Simulation summary

Formula, Space group, System, Theory, Remark, Bulk modulus B [GPa], lab value
In4GeSb2S, "I-42m, no. 121", -, DFT-PBEsol, -, 45, -
CaMn2NP, Cmcm, -, DFT (r2SCAN), doubtful, 91, -
FeAsS, "P21/c, no. 14", P = 4.5 GPa, DFT (r2SCAN), -, 175, "FeAsS (P21/c): bulk modulus = 123 GPa (powder, synchrotron X-ray diffraction in a diamond anvil cell to 28.2 GPa)"
ScB3N4, "P-43m, no. 215", -, DFT-PBEsol, -, 272, -
Hf2Zr2CN3, "P4mm, no. 99", -, DFT-PBEsol, -, 267, -
tungsten boride (WB2), "R-3m, no. 166", -, DFT (r2SCAN), -, 322, "WB2 (P63/mmc): bulk modulus = 349 GPa (powder, ultrasonic)"
Au-Ag-Cu compound AuAgCu, "I4mm, no. 107", -, PET-OMAD-S (machine-learned potential), -, 139, -
Sc2ZrZn, P4/mmm, -, hybrid DFT (HSE06), -, 75, -
SnPb3CGe3, "P3m1, no. 156", -, hybrid DFT (HSE06), -, 53, -
calcium gold phosphide (Ca2AuP), "Fm-3m, no. 225", -, vdW-DF3-opt2, -, 60, -
MgCd3Se2Te2, "Cmm2, no. 35", -, DFT-PBEsol, -, 45, -
MgAl2TiO6, R-3, -, PET-OMat-S (machine-learned potential), -, 134, -
zinc scandium aluminum oxide (Zn2ScAl3O8), "R-3m, no. 166", -, DFT-PBEsol, -, 186, -
SiGeN2, "Pmn21, no. 31", -, DFT-PBEsol, -, 135, -
lithium barium tin oxide (Li2BaSnO4), "I-42m, no. 121", -, DFT-PBEsol, -, 74, -
Sc2S3, Immm, -, DFT (r2SCAN), -, 64, -
rubidium lithium aluminum fluoride (Rb2LiAlF6), "P-3m1, no. 164", -, DFT-PBEsol, -, 25, -
Co-Pt-Ir-Al compound Co2Pt2IrAl, "P4mm, no. 99", -, MACE-MPA-0 (machine-learned potential), -, 227, -
lanthanum platinum gallium nitride (LaPtGaN), "P4/nmm, no. 129", -, DFT-PBEsol, -, 139, -
lithium yttrium scandium sulfide (Li2YScS4), "P2/m, no. 10", -, DFT-PBEsol, -, 56, -
barium oxide (BaO3), "Aea2, no. 41", -, SevenNet-0+D3(BJ) (machine-learned potential), -, 50, -
GaAlB2P4, "Pm, no. 6", -, DFT-PBEsol, -, 109, -
Au5SiSb, "P4/mmm, no. 123", -, DFT-PBEsol, -, 135, -
Sr4PbTeSe4, "I4/m, no. 87", -, MACE-MPA-0 (machine-learned potential), -, 42, -
Be2SnGeAs4, "I-4, no. 82", -, PET-OMat-S (machine-learned potential), -, 63, -
cesium potassium cobalt selenide (Cs2KCo3Se6), "C2/m, no. 12", -, PET-OMat-S (machine-learned potential), -, 45, -
InGa4As5, I-4, -, DFT-PBEsol, -, 66, -
gold copper silicide (AuCuSi), "F-43m, no. 216", -, DFT-PBEsol, -, 138, -
Ag-Co-Zn-Ga compound AgCoZnGa, "F-43m, no. 216", -, MACE-MPA-0 (machine-learned potential), -, 115, -
Ag2CdPbS2Se2, "Fmm2, no. 42", -, SevenNet-l3i5 (machine-learned potential), -, 45, -
Hf-Ru-Ir-Ga compound HfRuIrGa, "F-43m, no. 216", -, DFT (LDA), -, 251, -
Y-Ag compound YAg, "P63/mmc, no. 194", -, DFT-PBEsol, -, 64, "YAg (Pm-3m): bulk modulus = 70.1 GPa (single crystal, from measured single-crystal elastic constants)"